Zr$_{4}$Ta$_{4}$Al$_{3}$Ga (#38) / r2SCAN / formation energy -0.3 eV per atom
LiCu$_{3}$ (#25) / PBEsol / formation energy 0.0 eV per atom
InAl5Sb6 (C222) / r2SCAN / formation energy -0.3 eV per atom
MgHfAsP (#10) / MS-B86bl / formation energy -0.8 eV per atom
Na2SrSnBr6 (R3) / r2SCAN+SOC / formation energy -1.8 eV per atom
MgCdSn2As4 (I-4) / PBEsol+D3(BJ) / formation energy -0.1 eV per atom
Na$_{3}$LiSr$_{2}$O$_{4}$ (#8) / r2SCAN / formation energy -2.0 eV per atom
Sc$_{3}$In$_{2}$GaN$_{6}$ (#10) / r2SCAN / formation energy -1.1 eV per atom
Co4HfTiSi4 (Cmmm) / r2SCAN+rVV10 / formation energy -0.6 eV per atom
CaPdAlSi$_{2}$ (#119) / SevenNet-l3i5 (machine-learned potential) / formation energy -0.6 eV per atom
CdGeN2 (I-42d) / r2SCAN+D3(BJ) (remark: doubtful: it includes the strain energy of another functional's geometry) / formation energy -0.1 eV per atom
NaLi$_{2}$F$_{3}$ (#71) / r2SCAN / formation energy -3.1 eV per atom
TiAgZnGa (#99) / GAM / formation energy -0.2 eV per atom
Zn$_{2}$CuAs (#225) / PET-OMat-S (machine-learned potential) / formation energy 0.2 eV per atom
CuAl3As2Te2 (P-4m2) / MACE-MPA-0 (machine-learned potential) / formation energy -0.4 eV per atom
InGaP2O8 (C2) / r2SCAN+rVV10 / formation energy -2.2 eV per atom
Ti$_{2}$Ag (#139) / LAK / formation energy 0.0 eV per atom [expt.: formation enthalpy = -6.901 kJ/mol, or -0.02384 eV/atom (powder, direct synthesis calorimetry)]
Ir3Zn (P4/mmm) / SCAN (remark: doubtful: it includes the strain energy of another functional's geometry) / formation energy -0.1 eV per atom
CdSc$_{2}$ZrO (#123) / LDA / formation energy -1.6 eV per atom
CaCu4Tl (F-43m) / MACE-MPA-0 (machine-learned potential) / formation energy -0.1 eV per atom
Hf2MoPt (Fm-3m) / r2SCAN / formation energy -0.7 eV per atom
HgBiOS (#5) / PBEsol / formation energy -0.7 eV per atom
ScHfIr$_{2}$ (#123) / r2SCAN / formation energy -1.1 eV per atom
LaAsTe (#129) / PBEsol / formation energy -1.2 eV per atom
ScZr$_{3}$C (#221) / PBEsol / formation energy -0.3 eV per atom
AgGaI$_{4}$ (#82) / LDA (remark: doubtful: it includes the strain energy of another functional's geometry) / formation energy -0.7 eV per atom
Ti$_{3}$MoC$_{3}$N (#160) / PBEsol / formation energy -1.0 eV per atom
BeZnGe$_{2}$N$_{4}$ (#82) / PET-MAD-S 1.6+D3(BJ) (machine-learned potential) / formation energy -0.6 eV per atom
LiRuBi2O6 (R3) / SevenNet-l3i5 (machine-learned potential) (remark: not the ground state) / formation energy -1.2 eV per atom
Sc3Ru2Al (P4/mmm) / PET-OMAD-S (machine-learned potential) / formation energy -0.6 eV per atom
RbTaF$_{6}$ (#225) / LDA / formation energy -3.5 eV per atom
Y$_{3}$As$_{2}$Bi (#164) / r2SCAN / formation energy -1.6 eV per atom